| compound | symmetry | case | method | remark | result | experimental value |
|---|---|---|---|---|---|---|
| trigonal CsLiHfF6 (cesium lithium hafnium fluoride) | P312 | - | SevenNet-0 (machine-learned potential) | - | Hill shear modulus 9.23 GPa; VRH-averaged elastic modulus E 24.16 GPa; C11 39.83 GPa; C12 17.88 GPa; C13 12.98 GPa; C33 26.76 GPa | - |
| monoclinic CsVS2 (cesium vanadium sulfide) | C2/c | - | HSE06 hybrid DFT | doubtful: the run may have ended in a false, metastable or unconverged electronic or spin state | largest local magnetic moment (spin contribution) 0.831 μ_B | - |
| trigonal Ca2Au2PSb | P3m1 | under 1 GPa | SevenNet-l3i5 (machine-learned potential) | without LO-TO splitting | highest-frequency Γ mode without LO–TO splitting 187 cm^-1 | - |
| tetragonal BaZrO3 (barium zirconium oxide) | I4/mcm | - | DFT (PBEsol) | without LO-TO splitting | highest-frequency Γ mode without LO–TO splitting 788 cm^-1 | BaZrO3 (cubic perovskite, Pm-3m): highest zone-centre phonon 516 cm⁻¹ (single crystal, infrared reflectivity with Kramers-Kronig analysis) |